Computed values

compound; space group; system; method; remark; result; experiment
scandium indium aluminum nitride (ScInAlN3); P3m1; neutral vacancy on the Sc sublattice, 24-atom host supercell; PBEsol; -; "mean outward relaxation of the nearest neighbours around the defect 0.102 angstrom; greatest distance moved by any host atom 0.127 angstrom"; -
3R-MoSe2; R3m; -; r2SCAN+rVV10; doubtful: it includes the strain energy of another functional's geometry; ΔHf -0.74 eV atom⁻¹; MoSe2 (P63/mmc): formation enthalpy = -234.2 kJ/mol (powder, 298.15 K, fluorine-combustion calorimetry)
lithium chloride (LiCl); -; (110) surface slab, ~7 Å thick, outermost Li replaced by Ag; HSE06@PBE; -; calculated band-gap energy 3.51 eV; -
Ge2SSe; P21/m; sheet, 1 layer; PBE; doubtful: it includes the strain energy of another functional's geometry; ΔHf -0.22 eV atom⁻¹; -
hafnium zirconium palladium silicide (Hf3Zr3Pd2Si8); Pm; -; r2SCAN; -; "cell length a 6.738 angstrom; b lattice parameter 3.786 angstrom; length of lattice vector c 10.40 angstrom; interaxial angle β in the conventional cell 93.89 °"; -
CSi5; P3m1; As-on-Si substitution (site 2 of 5), 1 out of 20; SevenNet-l3i5 (machine-learned potential); -; substitution energy 0.03 eV; -
MgZr; R-3m; (11-20) surface, 6.1 Å film; PBEsol; -; work function φ 3.45 eV; -
Pd2GeSi (100); Pmn2_1; 7.0 Å slab; r2SCAN; -; N(E) within ~0.2 eV of EF 0.340 states/eV per atom; -
gallium aluminum phosphide (Ga2AlP3); P3m1; (11-20) slab, 5.7 Å slab; PBE+D3; -; electron affinity (EA) 4.99 eV; -
Zn2Mg6BN; P4/mmm; neutral vacancy on the B sublattice, supercell size: 40 atoms, reference: pure elements; PBE; -; formation enthalpy -1.60 eV; -
rock-salt LaP (001); Fm-3m; 18.1 Å slab; PBEsol; doubtful: it includes the strain energy of another functional's geometry; specific surface energy 0.70 J m⁻²; -
L12 PtCo3 (111); -; 4.2 Å slab; r2SCAN; -; work function φ 5.04 eV; -
titanium vanadium oxide (TiVO4); Cmmm; neutral vacancy on the O sublattice (next to 1 Ti and 2 V), supercell size: 24 atoms, reference: pure elements; PBE; -; formation enthalpy 3.24 eV; -
Ge2STe (010); Cm; 8.1 Å slab; HSE06; -; calculated band-gap energy 1.49 eV; -
niobium tungsten telluride (NbWTe4); P-6m2; neutral W interstitial, supercell size: 24 atoms, reference: pure elements; rev-vdW-DF2; -; formation enthalpy 2.42 eV; -
cadmium mercury sulfide (CdHgS2); P3m1; (11-20) slab, 4.1 Å slab; PBEsol; -; electron affinity (EA) 4.01 eV; -
Al3Co intermetallic; Pm-3m; -; PBEsol; -; atomic volume 13.4 Å³ per atom; -
mercury telluride (HgTe); -; (110) surface slab, with a thickness of about 7 Å; LDA; -; calculated band-gap energy 1.12 eV; -
Nb3C2I; P-3m1; -; PBEsol; -; "cell length a 3.246 angstrom; length of lattice vector c 9.445 angstrom"; -
NbTaScYO8; P2; -; r2SCAN; doubtful; electron effective mass 2.65 m0; -
TaV4; C2/m; -; PET-OMAD-S (machine-learned potential); -; ΔHf 0.04 eV atom⁻¹; -
indium titanium fluoride (InTiF4); P-43m; -; mBJ; -; maximum local spin moment 0.902 μ_B; -
CoNi2Cu3 intermetallic; Pmmm; -; PBE; -; ΔHf 0.03 eV atom⁻¹; -
calcium palladium silicide (CaPd2Si2); I4/mmm; (100) slab, 4.2 Å slab; MACE-MPA-0 (machine-learned potential); -; specific surface energy 1.02 J m⁻²; -